Calculated properties

crystal  space group  system  experiment  theory  remark  result
Be1 Cd3 S2 Se2  P3m1  neutral S vacancy (VS) (next to 4 Cd), periodic cell with 32 atoms  -  r2SCAN meta-GGA  -  calculated widest band gap in the vicinity of the Fermi level 1.200 eV; calculated occupied-unoccupied gap 1.200 eV
Al1 B1 N2  P3m1  Pb dopant on an Al site (PbAl), site fraction 1/9  -  HSE06@PBE  -  calculated widest band gap in the vicinity of the Fermi level 2.353 eV; calculated occupied-unoccupied gap 1.131 eV; cell spin magnetic moment 0.999 Bohr magnetons; largest local spin magnetic moment μ<sub>spin</sub> 0.147 Bohr magnetons
gallium aluminum antimonide GaAlSb<sub>2</sub>  P3m1  neutral Ga antisite on the Al site (GaAl) (site 3 of 3), periodic cell with 36 atoms  -  B3LYP  -  calculated widest band gap in the vicinity of the Fermi level 1.372 eV; calculated occupied-unoccupied gap 1.372 eV
CsLaS2  R-3m  neutral La vacancy, under +2% of biaxial strain in the (0001) plane (on the ordered crystal's own axes), 28-atom cell  -  B3LYP  -  calculated widest band gap in the vicinity of the Fermi level 2.998 eV; calculated occupied-unoccupied gap 0.911 eV; cell spin magnetic moment 3 Bohr magnetons; largest local spin magnetic moment μ<sub>spin</sub> 0.269 Bohr magnetons
barium zirconium tin oxide Ba<sub>3</sub>ZrSn<sub>2</sub>O<sub>9</sub>  P4/mmm  neutral Zr antisite on the Sn site (ZrSn), periodic cell with 30 atoms  -  GGA-PBEsol  -  calculated widest band gap in the vicinity of the Fermi level 2.738 eV; calculated occupied-unoccupied gap 2.738 eV
MnBr2  C2/m  -  MnBr2 (P-3m1): band gap 4.4 eV (film, 1 layer, 1.7 K, scanning tunnelling spectroscopy)  DFT-LDA  -  calculated widest band gap in the vicinity of the Fermi level 1.377 eV; calculated occupied-unoccupied gap 1.377 eV
scandium aluminum nitride ScAlN<sub>2</sub>  R3m  -  -  HSEsol  -  calculated widest band gap in the vicinity of the Fermi level 4.094 eV; calculated occupied-unoccupied gap 4.094 eV
beryllium zinc sulfide BeZnS<sub>2</sub>  P3m1  P dopant on a S site (PS) (next to 3 Be and 1 Zn), (0001)-oriented, in-plane biaxial strain of -3%, 1 of 18 sites doped  -  GGA-PBE  -  calculated widest band gap in the vicinity of the Fermi level 2.789 eV; calculated occupied-unoccupied gap 0.000 eV
yttrium scandium indium nitride YScInN<sub>3</sub>  Imm2  with -1% equibiaxial strain applied parallel to (100)  -  r2SCAN+rVV10  -  calculated widest band gap in the vicinity of the Fermi level 1.010 eV; calculated occupied-unoccupied gap 1.010 eV
Zr2Sn2S3Se5  P1  As substituting for Se (site 4 of 5), 1 in 10  -  r2SCAN meta-GGA  -  calculated widest band gap in the vicinity of the Fermi level 0.298 eV; calculated occupied-unoccupied gap 0.000 eV
GaAl2PAs2  Cm  Te substituting for P, 11.1% Te  -  r2SCAN+D3(BJ)-ATM  -  calculated widest band gap in the vicinity of the Fermi level 1.746 eV; calculated occupied-unoccupied gap 0.000 eV
monoclinic sodium hydroxide  -  with +0.75% equibiaxial strain applied parallel to (010)  -  r2SCAN meta-GGA  -  calculated widest band gap in the vicinity of the Fermi level 3.623 eV; calculated occupied-unoccupied gap 3.623 eV
In4 S1 Se1 Te2  P3m1  Bi dopant on a Se site (BiSe), site fraction 1/4  -  DFT-LDA  -  calculated widest band gap in the vicinity of the Fermi level 0.201 eV; calculated occupied-unoccupied gap 0.000 eV
Ga<sub>2</sub>Te<sub>5</sub> (digallium pentatelluride)  I4/m  neutral Te vacancy (VTe) (3-fold site), periodic cell with 28 atoms  Ga2Te5 (I4/m): smallest direct gap 1.36 eV (film, optical absorption corrected for scattering)  PBE+D3  -  calculated widest band gap in the vicinity of the Fermi level 0.742 eV; calculated occupied-unoccupied gap 0.742 eV
SnGeSi10  Cm  Al substituting for Si (site 1 of 10), 1 in 30  -  optB88-vdW  -  calculated widest band gap in the vicinity of the Fermi level 0.226 eV; calculated occupied-unoccupied gap 0.000 eV
ScBiAl2O6  R3  neutral Bi vacancy, 40-atom cell  -  HSEsol  -  calculated widest band gap in the vicinity of the Fermi level 3.588 eV; calculated occupied-unoccupied gap 0.671 eV; cell spin magnetic moment 2.998 Bohr magnetons; largest local spin magnetic moment μ<sub>spin</sub> 0.222 Bohr magnetons
I2 S1 Sb2 Se1  Pmn2<sub>1</sub>  -  -  DFT-LDA  -  calculated widest band gap in the vicinity of the Fermi level 1.277 eV; calculated occupied-unoccupied gap 1.277 eV
Ge1 Si1  Imm2  neutral Si antisite on the Ge site (SiGe) (site 5 of 5), periodic cell with 30 atoms  Si0.5Ge0.5 (alloy, amorphous): optical gap 1.45 eV (film, hydrogenated a-Si,Ge:H, about 50 at.% Ge, glow discharge, Tauc plot)  PBE0@PBE  -  calculated widest band gap in the vicinity of the Fermi level 1.544 eV; calculated occupied-unoccupied gap 1.544 eV
4H-zinc sulfide  P6<sub>3</sub>mc  with +0.5% equibiaxial strain applied parallel to (0001)  unstrained ZnS (4H, P63mc): band gap 3.85 eV  rSCAN  -  calculated widest band gap in the vicinity of the Fermi level 2.890 eV; calculated occupied-unoccupied gap 2.890 eV
Ge2Si  P-1  -  -  AM05  -  calculated widest band gap in the vicinity of the Fermi level 0.331 eV; calculated occupied-unoccupied gap 0.331 eV
Ge<sub>3</sub>N<sub>4</sub> (germanium nitride)  P31c  -  -  GGA-PBE  -  calculated widest band gap in the vicinity of the Fermi level 2.312 eV; calculated occupied-unoccupied gap 2.312 eV
Bi1 Sb3 Se6  -  neutral Se vacancy (VSe) (site 4 of 6) in a sheet, periodic cell with 20 atoms  -  HSE03  doubtful: the step to a band edge, which was taken from another method's bands, may not hold here  calculated widest band gap in the vicinity of the Fermi level 0.237 eV; calculated occupied-unoccupied gap 0.000 eV
O7 Sc1 Si2 Y1  C2  -  -  HSE06 hybrid DFT  -  calculated widest band gap in the vicinity of the Fermi level 6.590 eV; calculated occupied-unoccupied gap 6.590 eV
magnesium gallium aluminum oxide Mg<sub>2</sub>GaAl<sub>3</sub>O<sub>8</sub>  R-3m  Ge dopant on an Al site (GeAl), site fraction 1/6  -  r2SCAN meta-GGA  -  calculated widest band gap in the vicinity of the Fermi level 3.533 eV; calculated occupied-unoccupied gap 0.000 eV
ceria (CeO<sub>2</sub>)  -  -  band gap 3.2 eV (approximate value)  HSE03  -  calculated widest band gap in the vicinity of the Fermi level 3.161 eV; calculated occupied-unoccupied gap 3.161 eV
Al3 As1 Ga3 P5  Pmm2  -  -  HSE06+D3(BJ)  -  calculated widest band gap in the vicinity of the Fermi level 2.156 eV; calculated occupied-unoccupied gap 2.156 eV
rutile titanium dioxide  -  neutral H interstitial (H<sub>i</sub>), periodic cell with 24 atoms  undoped TiO2 (rutile, P42/mnm): band gap 3.0 eV  BLYP  -  calculated widest band gap in the vicinity of the Fermi level 2.164 eV; calculated occupied-unoccupied gap 0.000 eV
RbCdScN2  Pmm2  -  -  HSE06 hybrid DFT  -  calculated widest band gap in the vicinity of the Fermi level 1.172 eV; calculated occupied-unoccupied gap 1.172 eV
beta-silicon nitride  -  O dopant on a N site (ON) (site 2 of 2), 12.5% O doping  undoped Si3N4 (amorphous): band gap 5.0 eV (approximate value)  DFT-LDA  -  calculated widest band gap in the vicinity of the Fermi level 3.956 eV; calculated occupied-unoccupied gap 0.000 eV
cadmium mercury sulfide Cd<sub>2</sub>HgS<sub>3</sub>  I-4m2  P dopant on a S site (PS) (next to 4 Cd), site fraction 1/15  -  GGA-PBEsol  -  calculated widest band gap in the vicinity of the Fermi level 0.353 eV; calculated occupied-unoccupied gap 0.000 eV
C2 Si1 Ti1  R3m  -  -  revPBE  -  calculated widest band gap in the vicinity of the Fermi level 1.347 eV; calculated occupied-unoccupied gap 1.347 eV
Br1 Mo1 Te4  P-1  -  -  r2SCAN meta-GGA  -  calculated widest band gap in the vicinity of the Fermi level 0.968 eV; calculated occupied-unoccupied gap 0.968 eV